Simulation summary

[DFT (LDA)] NaAgCl6 (space group P-1), neutral Li_i, periodic cell with 32 atoms: total spin moment per cell = 0.934 μB, largest local magnetic moment (spin contribution) = 0.188 μB
[r2SCAN+D3(BJ)] 2H epsilon-GaSe, Cr_Ga (site 1 of 2), 1 of 16 replaced (remark: doubtful): substitution energy E_sub = 1.41 eV
[DFT-HSE06] Pd6CuBi (space group P4/mmm), Sb_Bi, 1 of 4 replaced: density of states within about 0.4 eV of the Fermi energy = 0.588 states/eV per atom
[DFT-HSE06] ordered In0.75Ga0.25P (space group I-42m): calculated minimum direct energy gap = 1.607 eV; vs observed: In0.75Ga0.25P (P63mc): band gap 1.6 eV (nanostructure, 10 K, photoluminescence assigned to band-to-band emission)
[MS-PBEl] SrZn2Al6 (space group P4/mmm), La substituting for Sr, 1 in 4 (remark: doubtful): density of states within about 0.4 eV of the Fermi energy = 0.413 states/eV per atom
[r2SCAN+D3(BJ)] Ta3WSe8 (space group Cm): enthalpy of formation = -0.85 eV/atom
[DFT-r2SCAN] CoSnF6(10-10) slab (space group R-3), 6.0 Å thick: calculated VBM–CBM gap = 1.66 eV
[DFT-PBEsol] PbSn3TeSe3 (space group Amm2): alloy formation enthalpy from the Cmmm parent compounds PbSn3Te4 and PbSn3Se4 = 14.28 meV per atom, VRH Poisson's ratio = 0.257, vL (polycrystal) = 3.373 km s⁻¹, vt (polycrystal) = 1.928 km s⁻¹, Debye temperature from elastic wave velocities = 209.6 K
[HISS] Sc3As2 (space group Pnma): calculated VBM–CBM gap = 0.00 eV
[HSEsol] AgAl (space group C2/m), neutral Al-on-Ag antisite (next to 8 Ag and 4 Al), 24-atom cell: density of states within about 0.4 eV of the Fermi energy = 0.233 states/eV per atom
[DFT-r2SCAN] Ag2Al(010) slab (space group Cm), 5.8 Å thick: mean NN distance = 2.650 Å, slab thickness d between the centres of the outermost atoms = 4.367 Å, shortest interatomic distance = 2.635 Å
[HISS+SOC] SrCuP (space group P-6m2), (11-20) surface, 6.1 Å film (remark: doubtful: this k-mesh is coarse for a metal): electron affinity (EA) = 2.83 eV
[DFT-r2SCAN] NbMo3S4Se4 (space group P-6m2), neutral S_Se (next to 3 Mo), periodic cell with 36 atoms: density of states within about 0.4 eV of the Fermi energy = 0.208 states/eV per atom
[r2SCAN+D4] Cd2Zn2S3Te (space group P3m1), Bi_Te (next to 1 Cd and 3 Zn), 1 of 6 replaced: substitution energy E_sub = 1.93 eV
[optB88-vdW] NbNi(110) slab (space group P4/mmm), 5.7 Å thick (remark: doubtful: it includes the strain energy of another functional's geometry): E_surf = 2.33 J m-2
[r2SCAN-L] Ga2AlNAs2 (space group P3m1), C substituting for N (next to 1 Al), 25% C: density of states within about 0.4 eV of the Fermi energy = 0.173 states/eV per atom